| Formula | Space group | Case | Functional | Remark | Result | experiment |
|---|---|---|---|---|---|---|
| Si₈CGe₇ | Amm2 | uniaxial strain ε = +1% along [100] | r2SCAN meta-GGA | - | unit cell dimension a 3.860 Å; lattice parameter b 15.24 Å; lattice constant c 10.74 Å; calculated density 3.915 g/cm^3; mean NN distance 2.274 Å; min. Si–1NN distance 1.941 Å | - |
| hcp V | P6₃/mmc | - | r2SCAN meta-GGA | - | density of electronic states g(E) within roughly 0.2 eV on either side of the Fermi level 1.768 states/eV per atom | - |
| Cu5CoSn2 | Pmm2 | at 2.5 GPa | GGA-PBEsol | - | electronic DOS g(E_F) 0.539 states/eV per atom | - |
| B11 CuTi | - | uniaxial strain ε = +1.6% along [100] | LDA (VWN) | - | density of electronic states g(E) within roughly 0.2 eV on either side of the Fermi level 0.631 states/eV per atom; average Fermi velocity 3.768 10⁵ m/s | - |
| Zn₃Cd₂MgO₆ | P3m1 | - | PBE+D3(BJ) | doubtful: the gap is so narrow that the bands may be inverted | harmonic average of the effective mass of holes over crystal directions 0.476 m_0 | - |
| AlGa₃O₆ | R3 | +1.6% (0001) biaxial strain, out-of-plane dimension fixed | r2SCAN+D4 | - | electron effective mass m* 0.28 m_0 | - |
| HfZrBi2Br2 | - | sheet | RPBE | - | theoretical bandgap 0.0 eV | - |
| TaSe₄ | P4/mcc | - | PET-OMat-S (machine-learned potential) | - | Voigt–Reuss–Hill shear modulus 30.33 GPa; Young's modulus (Voigt–Reuss–Hill average) 75.22 GPa; elastic stiffness c11 90.83 GPa; elastic stiffness c12 35.00 GPa; elastic stiffness c13 12.20 GPa; elastic stiffness c33 134.8 GPa | - |
| Ru₃Ta₃Nb₂ | R3̄m | at 6 GPa | GGA-PBE | - | theoretical bandgap 0.0 eV | - |
| SnFe | P6/mmm | with the lattice vectors of FeGe | GGA-PBEsol | - | magnetic moment per atom 0.6 μB per atom | - |
| CdGeS₂ | I4/mcm | uniaxial strain ε = +2.25% along [001] | DFT-LDA | doubtful: it includes the strain energy of another functional's geometry | elastic strain energy 9.773 meV per atom | - |
| Sn₄S₇Se | P3m1 | uniaxial strain ε = +4.5% along [0001] | PBE+D3(BJ) | - | harmonic average of the effective mass of holes over crystal directions 0.500 m_0; elastic strain energy 3.222 meV per atom; uniaxial stress (+ tensile, − compressive) 0.966 GPa | - |
| Fe2PdMn | P3m1 | - | r2SCAN meta-GGA | not the ground state | density of electronic states g(E) within roughly 0.2 eV on either side of the Fermi level 0.872 states/eV per atom; average Fermi velocity 2.839 10⁵ m/s; spin polarization near the Fermi level -64.74 %; largest atomic spin magnetic moment 3.374 μB | - |
| SnGeSi2O8 | C2 | -2% biaxial strain in the (010) plane | PBE0@PBE | - | theoretical bandgap 6.1 eV | - |
| LiTaN2 | R-3m | - | GGA-PBE | - | electron effective mass m* 0.68 m_0 | - |
| Pb2ZrHfO6 | P4mm | -0.5% biaxial strain in the (001) plane | GGA-PBE | - | strain perpendicular to the (001) plane 0.584 % | - |
| rutile TiO₂ | - | - | r2SCAN meta-GGA | without LO-TO splitting | ω_max(Γ) 812 cm⁻¹ | highest zone-centre phonon = 826 cm⁻¹ (rutile, Raman-active B2g mode) |
| Cr₂Sc₆CN | Fm3̄m | - | r2SCAN meta-GGA | - | magnetic moment per atom 1.1 μB per atom | - |
| wurtzite AlN | P6₃mc | +3.6% uniaxial deformation along [112̄0], cell otherwise fixed | GGA-PBE | - | mean NN distance 1.919 Å; min. N–1NN distance 1.919 Å; distance from N to its farthest first-shell neighbor 1.934 Å | - |
| GaAl2N3 | P-3m1 | -1.2% biaxial strain in the (0001) plane | HSE06@PBE | - | theoretical smallest direct gap 4.068 eV | GaAl2N3 (alloy, P63mc): band gap = 4.87 eV (film, optical transmittance and reflectance) |
| SnMg₂SiN₄ | I4̄ | +3% (001) biaxial strain, out-of-plane dimension fixed | vdW-DF-C09 | - | theoretical bandgap 1.9 eV | - |
| Sb₂S₃ | - | sheet, uniaxial Δa/a_0 = +4.8%, with a the shortest lattice vector | GGA-PBEsol | - | ionisation energy 5.8 eV | - |
| chalcopyrite CuGaTe2 | I-42d | - | WC | - | atomic volume 28 Å^3/atom | - |
| Ta₂TiHfSi₈ | Pm | - | GGA-PBEsol | doubtful: it includes the strain energy of another functional's geometry | ΔH_f -0.5 eV per atom | - |